DFT results

1. Sc₂RuCu₂ in No. 139: HSE06 DOS within ~0.2 eV of EF 0.351 states/eV per atom
2. NiIr₃ in No. 221: PBEsol lowest Γ-point phonon frequency excluding acoustic modes (imaginary reported as negative) 102.7 cm-1
3. Ta₇Mo in No. 123: EAM (force field) atomic volume 17.6 Å³ per atom
4. RhPdAg₄ in No. 47: HSE06 (remark: without LO-TO splitting) maximum zone-center phonon frequency (no LO-TO splitting) 181 cm-1
5. KRbRuSe₂Cl₄ in No. 119: r2SCAN+D3(BJ) atomic volume 25.7 Å³ per atom
6. Be₂SSe in No. 122: r2SCAN+D3(BJ) (remark: doubtful: it includes the strain energy of another functional's geometry) heat of formation -1.09 eV/atom
7. TaW₂B₆ in No. 166, -1.5% uniaxial strain along [11-20], other dimensions held: mBEEF DOS within ~0.2 eV of EF 0.296 states/eV per atom, energy relative to the unstrained structure 4.225 meV atom⁻¹, uniaxial stress (+ tensile, − compressive) -10.26 GPa
8. NbRuIrCo in No. 47, at 3 GPa: PBEsol atomic volume 13.4 Å³ per atom
9. PtS in No. 131, -1.5% uniaxial strain along [100], other dimensions held: rev-vdW-DF2 (remark: without LO-TO splitting) maximum zone-center phonon frequency (no LO-TO splitting) 471 cm-1
10. ScIrRhAl in No. 119: r2SCAN lattice constant a 4.382 angstrom, c-axis length 6.189 angstrom, crystal density 10.26 g/cc, average nearest-neighbor distance ⟨dNN⟩ 2.682 angstrom, mean nearest-neighbour (NN) distance of aluminum for a coordination number of 8 2.682 angstrom
11. MgZn₃S₄ in No. 215, -4.5% biaxial strain in the (001) plane, other dimensions held: evGW0@PBEsol calculated E_gap 4.11 eV; vs experiment: Zn0.75Mg0.25S (alloy, P63mc): band gap = 3.95 eV (film, 300 K, optical transmission)
12. Sc2InN3 in Immm, +1.6% biaxial strain in the (010) plane: HSEsol calculated E_gap 2.14 eV